compound & space group & theory & atomic volume [Å³ per atom] & expt. \\
\hline
molybdenum boron carbide (Mo$_{2}$BC) & Cmcm & r2SCAN+D4 & 10.2 & - \\
nickel hexathiohypodiphosphate (NiPS$_{3}$) & C2/m & vdW-DF2 & 20.8 & - \\
TlCr$_{5}$Se$_{8}$ (thallium chromium selenide) & C2/m & DFT (LDA) & 18.4 & volume = 20.76 Å³/atom (diffraction) \\
orthorhombic arsenic anhydride & - & PET-OMat (a learned potential that was trained on PBE), at its own relaxed structure and not DFT's & 12.9 & volume = 12.07 Å³/atom (diffraction) \\
L21 Pd$_{2}$HfAl & - & BLYP & 17.3 & - \\
KIn(TeO$_{3}$)$_{2}$ & Pnma & r2SCAN+D3 & 15.8 & volume = 16.01 Å³/atom (298 K, diffraction) \\
Magnéli phase V$_{5}$O$_{9}$ & - & optB86b-vdW & 10.0 & volume = 10.09 Å³/atom (diffraction) \\
elemental chromium (Cr) & Im-3m & rVV10 & 11.8 & volume = 11.99 Å³/atom (diffraction) \\